First-principles data

Q: What does DFT-r2SCAN give for ordered Zr0.5Ti0.5PdSi2 (Pm)?
A: The volume is 15.7 Å³/atom.

Task: estimate the DFT-PBE result for ordered GaAs0.25P0.75 (P-43m).
Answer: volume 21.5 Å³/atom

Task: estimate the rVV10 result for TiPtSi (F-43m).
Answer: volume 17.4 Å³/atom

Q: What does rev-vdW-DF2 give for Pb2BiNbO6 (Pmm2)?
A: The volume is 17.0 Å³/atom.

Q: What does DFT-PBE give for TiGeO4 (Pmmm) (uniaxial strain ∥ [100]: +1%)?
A: The volume is 10.3 Å³/atom.

Q: What does DFT-r2SCAN give for HfTi7Si7Ge (Pm)?
A: The volume is 15.2 Å³/atom.

Q: What does EAM (force field) give for Fe2Pt3Ni3 (P4mm)?
A: The volume is 12.2 Å³/atom.

Experimentally, Ba2NaReO6 (Fm-3m) has a volume of 14.18 Å³/atom (diffraction).
Task: estimate the SevenNet-0 (machine-learned potential) result for double perovskite Ba2NaReO6.
Answer: volume 14.9 Å³/atom

Q: What does SevenNet-0 (machine-learned potential) give for ordered Hf1.5Zr0.5CN (I4/mmm)?
A: The volume is 12.3 Å³/atom.

Q: What does DFT-PBEsol give for ZrMn2 Laves phase?
A: The volume is 13.8 Å³/atom.

As measured, BP (F-43m) has a volume of 11.77 Å³/atom (diffraction).
Task: estimate the DFT (LDA) result for zinc-blende BP (F-43m).
Answer: volume 11.3 Å³/atom

Q: What does DFT (LDA) give for GaBNP (P-6m2)?
A: The volume is 14.4 Å³/atom.

Experiment gives TaS2 (Fmm2) a volume of 35.06 Å³/atom (diffraction).
Task: estimate the PBE+D3(BJ) result for 6R-TaS2 (R3m) (initial structure: R3m, variant 2).
Answer: volume 18.5 Å³/atom

Task: estimate the DFT-PBEsol result for LiAlTi2O6 (P4/mmm).
Answer: volume 10.8 Å³/atom

Q: What does PET-MAD-S 1.6 (machine-learned potential) give for CdPbBi2 (P-4m2) (remark: doubtful: it relaxed to a cell whose proportions differ from the given one's by over 8%)?
A: The volume is 31.6 Å³/atom.

Q: What does DFT-PBE give for Ta3MnRu4C2 (P4/mbm)?
A: The volume is 12.9 Å³/atom.